Calculations on Ta<sub>2</sub>AgLiO<sub>6</sub> (R-3) ((2+2) SL) with GGA-PBE yield an electron effective mass of 0.56 m_e. Calculations on a sheet of MoTe2 (two layers, parallel, Te over a hollow) with HSE (remark: doubtful) yield an ionization potential of 5.1 eV. Calculations on ordered ZnTe<sub>0.25</sub>S<sub>0.25</sub>Se<sub>0.5</sub> (P3m1) ((2+2) SL) with DFT-LDA yield a calculated band gap of 0.4 eV. With PBE+D3(BJ), we obtain for a sheet of InGaSe2 (two layers, parallel, Se over Ga) a lattice constant a of 3.894 Å, a mean distance to the nearest neighbour of 2.571 Å, a height between the outermost atoms of 13.29 Å and a spacing of the two layers' centres of 8.168 Å. With PET-MAD-S 1.6 (machine-learned potential), we obtain for Pb<sub>2</sub>CSi (R3m) a bulk modulus of 57 GPa. With MACE-MPA-0 (machine-learned potential), we obtain for cubic ZrBaO<sub>3</sub> a volume of 15 Å³/atom. When it is measured, the volume is 14.73 Å³/atom (diffraction). With PET-OMat-S (machine-learned potential), we obtain for marcasite-type OsAs<sub>2</sub> a formation energy of -0.2 eV/atom. With GGA-PBE, we obtain for ordered GaAs<sub>0.5</sub>P<sub>0.5</sub> (P-4m2) ((3+3) SL) an elastic Debye temperature of 370.6 K.